First-principles data

Task: estimate the DFT-PBEsol result for L10 AuCu (P4/mmm).
Answer: volume 14.2 Å³/atom
In the lab, it shows a volume of 14.39 Å³/atom (diffraction).

Task: estimate the GFN1-xTB (tight binding) result for monoclinic Al3InAs2P2 (No. 5).
Answer: volume 22.5 Å³/atom

Q: What does PBE+D3(BJ) give for orthorhombic AlGaN2 (No. 31)?
A: The volume is 11.0 Å³/atom.

Task: estimate the DFT-PBEsol result for orthorhombic AlInSc2N4 (No. 25).
Answer: volume 10.9 Å³/atom

Task: estimate the PET-OMAD-S (machine-learned potential) result for monoclinic AlGaIn2Sb4 (No. 8).
Answer: volume 31.7 Å³/atom

Task: estimate the MACE-MPA-0+D3(BJ) (machine-learned potential) result for Al4As3PO16 (I-4).
Answer: volume 16.2 Å³/atom

Q: What does DFT-PBE give for trigonal Cd2SSe (No. 156)?
A: The volume is 27.7 Å³/atom.

Q: What does GFN1-xTB (tight binding) give for Si3GeC2 (Pm)?
A: The volume is 14.8 Å³/atom.

Q: What does DFT-PBEsol give for tetragonal ZnMg3Se2S2 (No. 123)?
A: The volume is 18.4 Å³/atom.

Task: estimate the DFT-PBEsol result for Ca3Hg3As2P (P-62m).
Answer: volume 23.0 Å³/atom

Task: estimate the DFT-PBE result for cubic Ti3ZrSr4O12 (No. 229).
Answer: volume 12.8 Å³/atom

Q: What does DFT-PBE give for rhombohedral PtKCsCl3Br3 (No. 160)?
A: The volume is 33.3 Å³/atom.

Task: estimate the PET-MAD-S 1.6 (machine-learned potential) result for cubic PbAgLi2 (No. 216).
Answer: volume 18.9 Å³/atom
Measurements on it find a volume of 18.61 Å³/atom (diffraction).

Q: What does DFT-PBE give for VW3 (Fm-3m)?
A: The volume is 15.4 Å³/atom.

Task: estimate the DFT-r2SCAN result for monoclinic FeTeO4F (No. 15) (remark: not the ground state).
Answer: volume 14.0 Å³/atom

Q: What does r2SCAN+D3(BJ) give for monoclinic Sn2S3Se (No. 8)?
A: The volume is 23.8 Å³/atom.